Calculated properties

Calculations on orthorhombic TaW2MoAs4 (space group Amm2) with HSE12s yield an average volume per atom of 16.1 Å^3/atom.
With PET-OMat-S (machine-learned potential), we obtain for tetragonal CdSiN2 (space group I-4m2) an average volume per atom of 20.3 Å^3/atom.
Calculations on tetragonal Ni5InP (space group P4/mmm) with PBEsol yield a computed band gap of 0.00 eV.
Calculations on orthorhombic FrCs3I4 (space group Cmmm) (lattice fixed to that of FrCs3Br4) with HSE06 yield a computed band gap of 5.16 eV.
With Stillinger-Weber (force field), we obtain for orthorhombic ordered CdS0.25Se0.75 (space group Pmn21) a lowest optical-branch frequency at the BZ center (negative for an imaginary mode) of 76.42 cm^-1.
Calculations on hexagonal ScAlCO (space group P63mc) (-1.6% [1-100] uniaxial strain) with PET-MAD-S 1.6 (machine-learned potential) yield an average volume per atom of 11.5 Å^3/atom. As measured, unstrained ScAlCO (R-3m) has a volume of 11.55 Å³/atom (293 K, diffraction).
Calculations on rhombohedral Lu2YAlO6 (space group R-3) with PBEsol yield a directionally averaged long-wavelength refractive index of 2.054 and a birefringence (ne − no) of -0.157.
Calculations on monoclinic In4Al2AsPSb4 (space group C2) with B3LYP yield an average volume per atom of 31.5 Å^3/atom.
With PET-OMAD-S (machine-learned potential), we obtain for Mg4ZnCd3Ga4 (space group P-43m) a ΔHf of 0.00 eV atom⁻¹.
Calculations on orthorhombic ordered Ga0.5Al0.5N (space group Pmc21) with WC yield a computed band gap of 3.04 eV.
Calculations on tetragonal La2Co2SnSi (space group P4mm) with r²SCAN+rVV10 yield a computed band gap of 0.00 eV.
With r2SCAN, we obtain for LaYV2O8 (space group I-4) an average volume per atom of 12.6 Å^3/atom.
With rSCAN, we obtain for tetragonal VZrCN (space group I41md) (lattice fixed to that of VNbCN) an average DOS within approximately ±0.2 eV of the Fermi level of 0.535 states/eV per atom.
With optB88-vdW, we obtain for trigonal WTiSiC3 (space group P3m1) an average DOS within approximately ±0.2 eV of the Fermi level of 0.393 states/eV per atom.
With WC, we obtain for monoclinic NaCd2ScSe3S (space group Cm) (remark: doubtful: it includes the strain energy of another functional's geometry) a ΔHf of -0.95 eV atom⁻¹.
With PET-OMat-S (machine-learned potential), we obtain for In6P3AsSb2 (space group P3m1) (-1% uniaxial strain along [1-100]) a lowest optical-branch frequency at the BZ center (negative for an imaginary mode) of 24.22 cm^-1.
With r2SCAN, we obtain for tetragonal LaScO2S (space group P4mm) (remark: without LO-TO splitting) a maximum zone-center phonon frequency (no LO-TO splitting) of 490 cm^-1.
With BEEF-vdW, we obtain for monoclinic Hg2Cu3 (space group C2/m) a ΔHf of 0.26 eV atom⁻¹.
With r2SCAN, we obtain for β-tungsten monoboride (-1.2% [010] uniaxial strain) an average DOS within approximately ±0.2 eV of the Fermi level of 0.363 states/eV per atom, a mean Fermi speed of 7.130 10⁵ m/s, an energy relative to the unstrained structure of 1.946 meV/atom and a σ (uniaxial, tension positive) of -5.230 GPa.
With LDA, we obtain for rhombohedral Rb2ScGaBr6 (space group R-3) a computed band gap of 2.06 eV.
Calculations on AlB2-type ZrB2 (space group P6/mmm) (+1.5% shear strain between [0001] and [1-100]) with r2SCAN yield a lowest optical-branch frequency at the BZ center (negative for an imaginary mode) of 445.0 cm^-1, an electron-phonon coupling constant λ of 0.126 and an electron MFP at room temperature of 46.69 nm.
With r2SCAN, we obtain for monoclinic Cu2ZnCdV2O8 (space group C2/m) ((001) biaxial strain, ε∥ = +4.5%, ε⊥ = 0) (remark: doubtful: two programs disagree under PBEsol) a nearest-neighbor distance averaged over all atoms of 1.829 Å.
With HSE06, we obtain for monoclinic Tl2PdHgCl6 (space group C2/m) (shear strain of +4.5% between the [001] and [010] directions) a computed minimum vertical band gap of 2.924 eV.
With AK13, we obtain for tetragonal strontium disulfide (space group I4/mcm) a computed minimum vertical band gap of 3.094 eV.
With SevenNet-0+D3(BJ) (machine-learned potential), we obtain for monoclinic AlGa3CO4 (space group Cc) a ΔHf of -1.60 eV atom⁻¹.
Calculations on tetragonal Sc3Ru2Al (space group P4/mmm) with r2SCAN yield a volumetric mass density of 5.787 g/cc, a nearest-neighbor distance averaged over all atoms of 2.773 Å, a lattice constant a of 3.264 Å, a lattice parameter c of 9.805 Å and an average distance from the Al site to its 14 nearest neighbors of 3.088 Å.
Calculations on monoclinic Ba2CuAuO4 (space group C2/m) with PBEsol yield a shear sound speed (polycrystalline) of 1.857 km/s and a Debye temperature ΘD from the average sound velocity of 242.8 K.
With r2SCAN, we obtain for PtNiSi (space group P4/nmm) a lattice constant a of 3.555 Å, a lattice parameter c of 6.002 Å, a volumetric mass density of 12.34 g/cc, a nearest-neighbor distance averaged over all atoms of 2.321 Å and an average distance from Ni to its 12 nearest neighbors of 2.542 Å.
With r²SCAN+D3(BJ), we obtain for monoclinic W3MoS4O4 (space group Pm) (-3% strain along [100], no Poisson relaxation) a nearest-neighbor distance averaged over all atoms of 2.124 Å, a smallest first-neighbour distance of tungsten of 1.973 Å and a distance from tungsten to the furthest atom in its first coordination sphere of 2.060 Å.
With HSE06, we obtain for orthorhombic SrLaNaSSe2 (space group Cmcm) a computed band gap of 2.59 eV.
Calculations on tetragonal InGa2AlP4 (space group I-4) with PET-OMat-S (machine-learned potential) yield a lattice thermal conductivity (κxx + κyy + κzz)/3 at room temperature of 31.03 W m⁻¹ K⁻¹, a phonon thermal conductivity κph in the plane normal to c at room temperature of 32.32 W m⁻¹ K⁻¹, a lattice thermal conductivity in the c direction at room temperature of 28.44 W m⁻¹ K⁻¹ and a lattice thermal conductivity (κxx + κyy + κzz)/3 at room temperature with one isotope per element of 31.43 W m⁻¹ K⁻¹.
Calculations on rhombohedral Zn2Ga2O5 (space group R3m) ((10-10) biaxial strain, ε = +1.5%) with MACE-MPA-0 (machine-learned potential) yield a lowest optical-branch frequency at the BZ center (negative for an imaginary mode) of 58.70 cm^-1.